Ti4O5 [I4/m, no. 87] by PBE → volume per atom 10.2 Å3/atom
Zn2STe [P3m1] by Stillinger-Weber (force field) → volume per atom 24.3 Å3/atom
Sr2ZrSnO6 [Fm-3m] by AM05 → volume per atom 13.7 Å3/atom
chalcopyrite CuGaS2 [I-42d] by PBE → volume per atom 19.2 Å3/atom [observed: volume 18.75 Å³/atom (diffraction)]
ordered NaBr0.5Cl0.5 [P4/mmm, no. 123] by PBEsol+D3(BJ) → volume per atom 22.9 Å3/atom
Si3C5 [P3m1, no. 156] by MACE-MPA-0 (machine-learned potential) → volume per atom 9.4 Å3/atom
Pt5La [P6/mmm, no. 191] by r2SCAN → volume per atom 18.7 Å3/atom [observed: volume 18.42 Å³/atom (diffraction)]
β-Zn2BaP2 by PET-OMat-S (machine-learned potential) → volume per atom 21.8 Å3/atom [observed: volume 21.37 Å³/atom (diffraction)]
FeB-type hafnium monosilicide by PBEsol → volume per atom 16.7 Å3/atom [observed: volume 16.97 Å³/atom (diffraction)]
rock salt tin telluride [Fm-3m, no. 225] by MS2 → volume per atom 30.9 Å3/atom [observed: volume 31.45 Å³/atom (diffraction)]
Al2Ni4CoSi3 [Amm2, no. 38] by MACE-MPA-0 (machine-learned potential) → volume per atom 11.3 Å3/atom
Al4Sr [I4/mmm, no. 139] by PBE → volume per atom 22.4 Å3/atom